First-principles data

Within GGA-PBEsol, zinc-blende SeZn (+1% [111] uniaxial strain) is found to have a lattice constant a of 5.640 Å, a density of 5.346 g/cm³, a mean distance to the nearest neighbour of 2.440 Å, a shortest distance from Se to its first shell of neighbours of 2.440 Å, a longest distance from Se to its first shell of neighbours of 2.448 Å and a mean transverse strain of -0.247 %. When unstrained SeZn (sphalerite, F-43m) is measured, a = 5.668 Å (298 K). When unstrained SeZn (zincblende, F-43m) is measured, the density is 5.3 g/cm³ (300 K).
Within GGA-PBEsol, tetragonal C2GeSi in P-4m2 is found to have a lattice constant a of 3.155 Å, a lattice constant c of 4.452 Å, a density of 4.673 g/cm³, a mean distance to the nearest neighbour of 1.914 Å, a shortest distance from Ge to its first shell of neighbours of 1.966 Å and a longest distance from Ge to its first shell of neighbours of 1.966 Å.
beta-BiKS2 was studied in GGA-PBEsol, where its lattice constant a equals 4.090 Å, its lattice constant c equals 22.03 Å, its density equals 4.873 g/cm³ and its mean distance to the nearest neighbour equals 2.916 Å. In experiments on it, a = 4.13, c = 22.095 Å (293 K, synchrotron powder diffraction).
hexagonal AuGeLa in P63mc (pressurized to 1 GPa) was studied in r²SCAN, where its lattice constant a equals 4.480 Å, its lattice constant c equals 8.159 Å, its density equals 9.568 g/cm³, its mean distance to the nearest neighbour equals 2.795 Å, its shortest distance from Ge to its first shell of neighbours equals 2.601 Å and its longest distance from Ge to its first shell of neighbours equals 2.601 Å. When AuGeLa (P63mc) at ambient pressure is measured, a = 4.462, c = 8.161 Å (diffraction).
Within GGA-PBEsol, rhombohedral In2PSb in R-3m is found to have a lattice constant a of 3.937 Å, a lattice constant c of 21.27 Å, a density of 6.671 g/cm³ and a mean distance to the nearest neighbour of 2.809 Å.
TiTaW2 in P4mm was studied in GGA-PBEsol, where its lattice constant a equals 3.159 Å, its lattice constant c equals 6.472 Å, its density equals 15.33 g/cm³ and its mean distance to the nearest neighbour equals 2.732 Å.
Within GGA-PBEsol, tetragonal BGaP2 in P-4m2 is found to have a lattice constant a of 3.472 Å, a lattice constant c of 5.132 Å, a density of 3.824 g/cm³, a mean distance to the nearest neighbour of 2.103 Å, a shortest distance from B to its first shell of neighbours of 2.041 Å and a longest distance from B to its first shell of neighbours of 2.041 Å.
tetragonal AlB2N2P in I-4m2 was studied in r²SCAN, where its lattice constant a equals 2.980 Å, its lattice constant c equals 12.63 Å, its density equals 3.184 g/cm³ and its mean distance to the nearest neighbour equals 1.774 Å.
Within GGA-PBEsol, tetragonal AlInSb2 in P-4m2 (-1.5% equibiaxial strain in (001)) is found to have a lattice constant a of 4.420 Å, a lattice constant c of 6.423 Å, a density of 5.099 g/cm³, a mean distance to the nearest neighbour of 2.703 Å, a shortest distance from In to its first shell of neighbours of 2.793 Å and a longest distance from In to its first shell of neighbours of 2.793 Å.
Within GGA-PBEsol, AlB2-type B2Ta is found to have a lattice constant a of 3.088 Å, a lattice constant c of 3.288 Å, a density of 12.39 g/cm³ and a mean distance to the nearest neighbour of 1.997 Å. Experiment gives it a = 3.08, c = 3.27 Å (AlB2 type) and a density of 12.54 g/cm³ (hexagonal, theoretical density).
Within GGA-PBEsol, body-centered cubic Li is found to have a lattice constant a of 3.435 Å, a density of 0.569 g/cm³, a mean distance to the nearest neighbour of 2.974 Å and a mean distance from Li to its 8 nearest neighbours of 2.974 Å. In experiments on it, a = 3.51 Å (bcc, higher-temperature allotrope) and the density is 0.534 g/cm³ (bc cubic, 293 K).
Within GGA-PBEsol, tetragonal Ni2Ta in I4/mmm is found to have a lattice constant a of 3.135 Å, a lattice constant c of 7.796 Å, a density of 12.93 g/cm³ and a mean distance to the nearest neighbour of 2.569 Å. Measurements on it find a = 3.154, c = 7.905 Å (diffraction).
Within GGA-PBEsol, cubic Laves phase HfW2 is found to have a lattice constant a of 7.542 Å, a density of 16.91 g/cm³ and a mean distance to the nearest neighbour of 2.820 Å. Measurements on it find a = 7.556 Å (MgCu2 type) and a density of 16.8 g/cm³ (approximate).
rhombohedral BrO3Rb in R3m (-1% equibiaxial strain in (0001)) was studied in r²SCAN, where its lattice constant a equals 6.134 Å, its lattice constant c equals 8.146 Å, its density equals 4.005 g/cm³, its shortest distance from Rb to its first shell of neighbours equals 3.040 Å and its longest distance from Rb to its first shell of neighbours equals 3.109 Å. When unstrained BrO3Rb (G0_7 type, R3m) is measured, a = 6.2, c = 8.12 Å.
trigonal AlCaHSi in P3m1 was studied in GGA-PBEsol, where its lattice constant a equals 4.121 Å, its lattice constant c equals 4.547 Å, its density equals 2.387 g/cm³, its mean distance to the nearest neighbour equals 2.088 Å, its shortest distance from Al to its first shell of neighbours equals 1.764 Å and its longest distance from Al to its first shell of neighbours equals 1.764 Å. Experimentally, it has a = 4.133, c = 4.761 Å (powder).
tetragonal Pt2Si in I4/mmm (-0.5% equibiaxial strain in (001)) was studied in GGA-PBEsol, where its lattice constant a equals 3.910 Å, its lattice constant c equals 5.978 Å, its density equals 15.20 g/cm³, its mean distance to the nearest neighbour equals 2.461 Å, its shortest distance from Si to its first shell of neighbours equals 2.461 Å and its longest distance from Si to its first shell of neighbours equals 2.461 Å. When unstrained Pt2Si (I4/mmm) is measured, the density is 16.268 g/cm³ (X-ray). When unstrained Pt2Si (tetragonal, I4/mmm) is measured, a = 3.93, c = 5.91 Å.